Formula & Symmetry & Case & Method & Atomic volume [Å³ per atom] & experiment \\
\hline
AlGaAsP & Pmm2 & biaxial ε$_∥$ = +1.2%, (010) plane & DFT-r2SCAN & 21.9 & - \\
NdFeCuSi$_3$ & P-6m2 & - & DFT-PBE & 15.0 & - \\
Ge$_3$N$_4$ & I-43d & - & SevenNet-l3i5 (machine-learned potential) & 11.6 & - \\
cinnabar-type HgSe & - & biaxial ε$_∥$ = +4.5%, (10-10) plane & MACE-MPA-0 (machine-learned potential) & 30.2 & unstrained HgSe (F-43m): volume = 27.98 Å³/atom (diffraction) \\
Cr$_2$CN & R-3m & spin-unpolarized & DFT-PBEsol & 8.1 & - \\
HfTi$_3$O$_8$ & C222 & biaxial ε$_∥$ = +1.5%, (100) plane & GFN1-xTB (tight binding) & 10.9 & - \\
2H-SnS2 & P-3m1 & - & PBE+D3 & 23.4 & - \\
ScSbSe$_2$Te & R3m & +1.5% strain applied along the [1-100] axis & PBE+D3(BJ) & 26.4 & - \\
Hf$_2$ZrRuN$_4$ & Pmmm & biaxial ε$_∥$ = +0.8%, (001) plane & DFT-r2SCAN & 11.4 & - \\
Ag$_3$Cu$_3$Al$_2$ & R-3m & - & SevenNet-l3i5 (machine-learned potential) & 15.0 & - \\
SiO$_2$ & P2$_1$3 & - & r2SCAN+rVV10 & 14.1 & volume = 15.29 Å³/atom (diffraction) \\
Ga$_3$V$_3$N$_8$ & P-6 & - & PET-OMat-S (machine-learned potential) & 13.2 & - \\
CdMnTe$_2$ & Cm & +2.4% strain applied along the [010] axis & MACE-MPA-0 (machine-learned potential) & 35.1 & - \\
Al$_2$O$_3$ & P3$_1$21 & - & DFT (LDA) & 11.9 & Al2O3 (R-3c): volume = 8.48 Å³/atom (diffraction) \\
Mg$_2$CuGeO$_4$ & Cm & -0.75% strain applied along the [001] axis & optB88-vdW & 10.6 & - \\
MgSnCd2Se4 & C2/m & at 12 GPa & DFT-r2SCAN & 20.5 & - \\